{"formula": "GeTi3O8", "sg": "P312", "case": "-1.5% uniaxial strain along [0001]", "xc": "HSE06 hybrid DFT", "computed energy band gap [eV]": 5.19}
{"formula": "cubic CsPbF3", "sg": "Pm-3m, #221", "xc": "HSE06 hybrid DFT", "computed energy band gap [eV]": 3.79}
{"formula": "WTe2", "case": "sheet", "xc": "HSE06 hybrid DFT", "computed energy band gap [eV]": 1.50}
{"formula": "hexagonal LaCl3", "xc": "HSE06 hybrid DFT", "computed energy band gap [eV]": 5.64, "experiment": "optical gap 6.53 eV (10 K, luminescence excitation spectrum)"}
{"formula": "trigonal KMgLuH6", "sg": "P3m1, #156", "xc": "r2SCAN meta-GGA", "computed energy band gap [eV]": 1.87}
{"formula": "K3Sb", "sg": "P63/mmc", "xc": "rSCAN", "computed energy band gap [eV]": 0.70, "experiment": "band gap 1.1 eV (α)"}
{"formula": "alpha-Ag3VO4", "xc": "HSE06 hybrid DFT", "computed energy band gap [eV]": 2.07}
{"formula": "tetragonal ordered PbZr0.5Ti0.5O3", "sg": "P4/mmm, #123", "case": "fixed Ba2ZrTiO6 cell", "xc": "DFT (PBEsol)", "computed energy band gap [eV]": 1.64}
{"formula": "monoclinic CuGaSiO4", "sg": "Cc, #9", "case": "(001)-plane biaxial strain: -1%", "xc": "DFT (PBE)", "computed energy band gap [eV]": 0.69}
{"formula": "hexagonal Sr3FeN3", "sg": "P63/m, #176", "xc": "PW91", "remark": "not the ground state", "computed energy band gap [eV]": 0.00}
{"formula": "tetragonal Ti2Ag", "sg": "I4/mmm, #139", "case": "fixed Zr2Ag cell", "xc": "DFT-LDA", "computed energy band gap [eV]": 0.00}
{"formula": "monoclinic ordered SnZnS0.5Se1.5", "sg": "Pm, #6", "case": "2 GPa", "xc": "PBE0@PBE", "computed energy band gap [eV]": 1.51}